1. K₂CuIrH₆ (space group P-3m1): DFT-LDA volume 12.9 Å³/atom
2. CuSbS₃ (space group C2/m): r2SCAN meta-GGA volume 25.4 Å³/atom
3. Ca₂ScCuO₆ (space group Fm-3m): MS-PBEl volume 11.8 Å³/atom
4. CaSe₂O₅ (space group C2/c): r2SCAN+D3(BJ) volume 15.5 Å³/atom; vs observed: CaSe2O5 (Pbca): volume = 14.98 Å³/atom (diffraction)
5. ordered B₂CSe₀.₇₅S₀.₂₅ (space group C2): DFT (PBEsol) volume 9.5 Å³/atom
6. ZrSn4S2Se8 (space group Cm): SevenNet-0+D3(BJ) (machine-learned potential) volume 24.5 Å³/atom
7. BaPbCr2O8 (space group I-4): DFT (PBEsol) volume 14.6 Å³/atom
8. WSO₂ (space group P4/mmm): vdW-DF-C09 volume 17.0 Å³/atom